DFT results

Au1 Co1 O2 (space group P6₃/mmc, #194) by BLYP+U -> volume 11.9 Å³/atom
Mg3La (space group Fm-3m) by HSE06 -> density of states within about 0.2 eV of the Fermi level 0.402 states/eV per atom, mean Fermi velocity 6.956 10⁵ m/s
Ca2Mg2Au4AlGa (space group C222) by HSE06 -> volume 21.5 Å³/atom
wurtzite ZnSe (space group P63mc), +1% biaxial strain in the (11-20) plane by r²SCAN -> volume 23.0 Å³/atom [expt.: unstrained ZnSe (P63mc): volume = 22.39 Å³/atom (diffraction)]
Ba1 S1 Se3 Sr5 Te2 (space group Cm, #8), -1.6% uniaxial deformation along [100] by DD-RSH-CAM -> theoretical band gap 3.25 eV
Ba3 La1 O4 (space group C2/m, #12), (001)-plane biaxial strain: -4.5%, cell clamped out of plane by HSE06 -> theoretical band gap 0.00 eV
Ru1 V3 (space group Pm3̄n, #223), in the unit cell of V₃Co by r²SCAN -> mean distance to the nearest neighbour 2.376 Å, mean distance from the Ru site to its 12 nearest neighbours 2.580 Å
HfNi2Cu (space group I-4m2) by r²SCAN -> volume 13.0 Å³/atom
Au3 Nb1 Se1 Te3 (space group R3m, #160) by r²SCAN -> static dielectric constant 10.0
Al2 O6 Sr3 (space group I4/mmm, #139) by PBEsol -> lowest optical phonon at the zone centre (negative if imaginary) 98.66 cm⁻¹
Ag1 Ba1 Li1 Se4 V1 (space group I4̄, #82) by PBEsol -> elastic constant C13 27.97 GPa, elastic constant C33 49.46 GPa, elastic constant C44 11.63 GPa, largest spin moment on one atom 1.012 μB, Poisson's ratio (Hill average) 0.355, longitudinal speed of sound in a polycrystal 3.372 km/s
Ni1 Pd5 V2 (space group I4/mmm, #139) by vdW-DF2 -> formation energy -0.14 eV/atom
thortveitite-type In₂Si₂O₇, +2% uniaxial deformation along [001] by DD-PBE0 -> theoretical smallest direct gap 6.179 eV
Cl6 In2 Na1 Y1 (space group R3, #146) by optB88-vdW -> volume 28.2 Å³/atom
Al1 B3 N4 (space group P4̄3m, #215), -3% uniaxial deformation along [111] by r²SCAN (remark: without LO-TO splitting) -> highest zone-center phonon 1074 cm-1
Ga2 Ru3 W1 (space group P4/mmm, #123) by optB88-vdW -> density of states within about 0.4 eV of the Fermi level 0.575 states/eV per atom